## Ge₃Sn in P-4m2
PET-MAD-S 1.6 (machine-learned potential) results
cell volume per atom: 26.0 Å³/atom

## α-tin in Fd-3m, (001) biaxial strain, ε = -0.5%
PBE results
cell volume per atom: 36.6 Å³/atom
experimental value: unstrained Sn (Fd-3m): volume = 34.19 Å³/atom (diffraction)

## MgPb₂S₂Se in P3m1
PBEsol results
cell volume per atom: 23.9 Å³/atom

## VTl₅F₉ in Pmc2₁
PBE+U results
cell volume per atom: 20.5 Å³/atom

## Nb₂TaN₃ in Amm2, [100] axis strained uniaxially by -1%
PBE results
cell volume per atom: 10.7 Å³/atom

## Mg2Zn3O5 in R3m, -2.4% biaxial strain in the (0001) plane
PET-OMat-S (machine-learned potential) results
cell volume per atom: 12.0 Å³/atom

## gamma-CuTi in P4/nmm, at p = 8 GPa
SCAN results
cell volume per atom: 13.3 Å³/atom
experimental value: CuTi (P4/nmm) at ambient pressure: volume = 14.22 Å³/atom (diffraction)

## LiSi₂ in P-3m1
MACE-MPA-0 (machine-learned potential) results
cell volume per atom: 18.9 Å³/atom

## GaInO₃ II, (11-20) biaxial strain, ε = -3%
LDA results
cell volume per atom: 11.0 Å³/atom
experimental value: unstrained GaInO3 (P63/mmc): volume = 11.42 Å³/atom (diffraction)

## IrSi in Pm-3m
MACE-MPA-0 (machine-learned potential) results
cell volume per atom: 13.3 Å³/atom
experimental value: IrSi (Pnma): volume = 13.99 Å³/atom (diffraction)

## YbTe (ytterbium telluride) in Fm-3m
r2SCAN+rVV10 results
cell volume per atom: 30.9 Å³/atom
experimental value: volume = 32.31 Å³/atom (diffraction)

## Sr₂FeNbO₆ (strontium iron niobate) in P4/mmm
r2SCAN results
cell volume per atom: 12.7 Å³/atom

## half-Heusler BiNiMg, at p = 1 GPa
r2SCAN results
cell volume per atom: 19.6 Å³/atom

## WC-type vanadium nitride
PET-OMat-S (machine-learned potential) results
cell volume per atom: 8.6 Å³/atom
experimental value: VN (Fm-3m): volume = 8.77 Å³/atom (diffraction)

## VMg₃N₃ in Cmcm
WC results
cell volume per atom: 12.0 Å³/atom

## Ni₂GeSi in P2₁/m
PBEsol results
cell volume per atom: 12.5 Å³/atom